Compound & Symmetry & System & Theory & Result & measured \\
\hline
In5P4As & R-3m & (11-20) face, 5.8 Å thick film & DFT-PBEsol & surface energy per unit area 0.85 J/m^2 & - \\
La2Zn6Ge3 & P-62m & substitutional Ga on the Zn site (7-fold site), substituted fraction x = 1/18 & hybrid DFT (HSE06) & density of states N(E) averaged over approximately EF ± 0.4 eV 0.176 states/eV per atom & - \\
CuP2BiSe6 & R-3 & - & HSE06+D3 & calculated electronic band gap 2.08 eV & CuP2BiSe6 (P-31c): band gap = 1.2 eV (powder, 295 K, diffuse reflectance) \\
LiUN2 & I41/amd & (001) surface, 11.0 Å film & DFT-PBEsol & magnetization M 0.25 μ_B/atom & - \\